DFT results

We ran DSH on C₂ZnN₂Te₂ (C2/m) (at 0.5 GPa) and found that its calculated band gap is 2.13 eV.
When Co₂AuSn (P4/mmm) (-1% biaxial strain in the (100) plane) is calculated with LDA, the net magnetic moment is 0.28 μB per atom.
When Pt5Si3 (Pbam) is calculated with HSE06, the density of states within about 0.4 eV of the Fermi level is 0.218 states/eV per atom.
We ran MACE-MPA-0 (machine-learned potential) on AcAgSO₆ (P312) and found that its elastic constant C44 is 38.39 GPa, its Poisson's ratio (Hill average) is 0.378, its longitudinal speed of sound in a polycrystal is 4.674 km/s, its transverse speed of sound in a polycrystal is 2.068 km/s and its elastic Debye temperature is 290.9 K.
We ran HSE06+D3 on CdI2-type hafnium(IV) selenide and found that its mean electron effective mass is 0.46 electron masses.
When Zr₃TiO₈ (P-43m) is calculated with PBEsol, the formation energy is -3.45 eV per atom.
We ran TPSSh on C10H10O4Se2 (P-1) (on the lattice of C10H10O4S2) and found that its calculated band gap is 3.53 eV.
We ran PBEsol+DMFT on InCuFe₂Te₄ (I-42m) and found that its largest lasting moment of a d shell in the paramagnet is 2.723 μB and its largest instantaneous moment of a d shell is 2.862 μB.
When GaBr₂I (P6₃/mmc) is calculated with r2SCAN (remark: doubtful: it relaxed to a cell whose proportions differ from the given one's by over 8%), the hole mass (harmonic mean over directions) is 1.084 m_e, the elastic constant C11 is 9.67 GPa, the elastic constant C12 is 7.48 GPa, the elastic constant C13 is 16.95 GPa and the elastic constant C33 is 46.34 GPa.
When MnPt4Zn (P4/mmm) is calculated with rev-vdW-DF2 (remark: not the ground state), the net magnetic moment is 0.66 μB per atom.
When an isolated sheet of tungsten(IV) sulfide (WS₂) (+0.5% biaxial strain in its plane) is calculated with PBEsol, the lowest optical phonon at the zone centre (negative if imaginary) is 293.8 cm⁻¹.
When SnGe₁₄Si (P3m1) is calculated with HSE06 (remark: doubtful: it includes the strain energy of another functional's geometry), the formation energy is 0.03 eV per atom.
When Au₂Cu₂SnBi (Cmcm) is calculated with PBEsol+D3(BJ), the density of states within about 0.4 eV of the Fermi level is 0.349 states/eV per atom.
We ran PBEsol on Hg₃Zn₃SSe₅ (P3m1) (on the lattice of Hg3Cd3SSe5) and found that its mean distance to the nearest neighbour is 2.587 Å and its mean distance from the Zn site to its 4 nearest neighbours is 2.583 Å.
We ran PBE0-1/3 on SO2 (Aea2) and found that its calculated smallest direct gap is 6.510 eV.
We ran HSE06 on Pd2In3 (P63/mmc) and found that its calculated band gap is 0.00 eV.
When Sr3V2O8 (R-3m) is calculated with DD-PBE0, the calculated band gap is 6.07 eV. When it is measured, the band gap is 3.75 eV (powder, UV-vis diffuse reflectance).
When BaCa₂Sn₄ (Immm) is calculated with r2SCAN, the lowest optical phonon at the zone centre (negative if imaginary) is 38.24 cm⁻¹.
We ran r2SCAN on ZrOsCoGa (F-43m) (on the lattice of ZrFeCoGa) and found that its density of states within about 0.2 eV of the Fermi level is 0.163 states/eV per atom, its mean Fermi velocity is 2.263 10⁵ m/s, its shear modulus (Hill average) is 122.5 GPa, its Young's modulus (Hill average) is 324.4 GPa, its elastic constant C11 is 448.3 GPa and its elastic constant C12 is 237.1 GPa.
We ran PET-OMat-S (machine-learned potential) on Mn₃FeAl₄ (P4/mmm) (-4.5% uniaxial strain along [001]) (remark: doubtful: it relaxed to a cell whose proportions differ from the given one's by over 8%) and found that its energy relative to the unstrained cell is 2.732 meV/atom and its uniaxial stress, positive in tension is -1.094 GPa.
We ran rev-vdW-DF2 on WSTe (Aem2) (on the lattice of HfSTe) and found that its density of states within about 0.2 eV of the Fermi level is 0.433 states/eV per atom.
When Ti₄SnC₂Se (P-6m2) (at 20 GPa) is calculated with TM, the volume is 12.7 Å³ per atom.
When Cs2InH5 (P4/mmm) (+1% uniaxial strain along [110]) is calculated with PBEsol, the volume is 21.0 Å³ per atom.
We ran GAM on Mg₃CdPbSeTe₄ (Cm) and found that its formation energy is -0.43 eV per atom.